crystal, symmetry, system, method, result, lab value
gadolinium tin oxide (GdSnO), No. 129, -, PBEsol+SOC, computed band gap 0.0 eV, -
Li2AgAsI6, R-3, at 6 GPa, B3PW91, computed smallest direct gap 3.046 eV, -
alpha-Bi₂SeO₅, -, "+4.5% biaxial strain in the (010) plane, other dimensions held", PET-OMat-S+D3(BJ) (machine-learned potential), "energy relative to the unstrained cell 20.60 meV/atom; mean in-plane stress, positive in tension 3.808 GPa", -
Be3N2, P63/mmc, "+3% biaxial strain in the (0001) plane, other dimensions held", DD-r²SCANH, computed band gap 5.5 eV, "Be3N2 (Ia-3): band gap = 3.8 eV (film, ellipsometry)"